Computed values

HISS predicts that Cs₄Cu₃NiAs₄ (#1) has a net magnetization of 0.1 Bohr magnetons per atom.
r²SCAN gives a neutral N-on-Cl antisite defect in CuH₃NCl (#199) (48-atom cell) an average outward displacement of the defect's nearest neighbors of -0.146 Å and a displacement d_max of the most displaced host atom of 0.223 Å.
vdW-DF-cx predicts that Mg₂NiCu₃ (#166) has a near-Fermi-level density of states (DOS, window half-width ≈ 0.4 eV) of 0.397 states/eV per atom.
rev-vdW-DF2 gives V₂WFe (#225) a near-Fermi-level density of states (DOS, window half-width ≈ 0.4 eV) of 0.899 states/eV per atom.
HSE gives a neutral In-on-Ga antisite defect in ordered HfPdCuIn₀.₅Ga₀.₅ (#115) (32-atom cell, from the pure elements) (remark: doubtful: it includes the strain energy of another functional's geometry) an E_f of 0.2 eV.
r²SCAN+rVV10 gives KBiSSe (#160) an effective mass of electrons of 0.23 m_e.
In experiments on Zr2N2S (P63/mmc), the optical gap is 2.9 eV (film, nanostructure, 99 nm, ellipsometry). AM05 gives C incorporated on the N sublattice in α-Zr₂N₂S (1 in 12) a calculated width of the largest electronic gap close to E_F of 0.389 eV and a calculated energy separation between the highest filled and lowest empty states of 0.000 eV.
r²SCAN predicts that U₂RuC₂ (#139) (remark: doubtful) has a heat of formation of -0.4 eV atom⁻¹.